ErNi2Si2 (I4/mmm): calculated and measured properties

### Volume
| source | value | notes |
|---|---|---|
| CHGNet 0.3.0 (machine-learned potential) | 14.72 Å³/atom | calculated |
| GGA-PBEsol | 14.48 Å³/atom | calculated |
| r²SCAN | 14.49 Å³/atom | calculated |
| lab | 14.84 Å³/atom | 295 K, diffraction |

### Lattice constant a
| source | value | notes |
|---|---|---|
| GGA-PBEsol | 3.9 Å | calculated |
| lab | 3.943 Å | 295 K, diffraction |

### Lattice constant c
| source | value | notes |
|---|---|---|
| GGA-PBEsol | 9.525 Å | calculated |
| lab | 9.543 Å | 295 K, diffraction |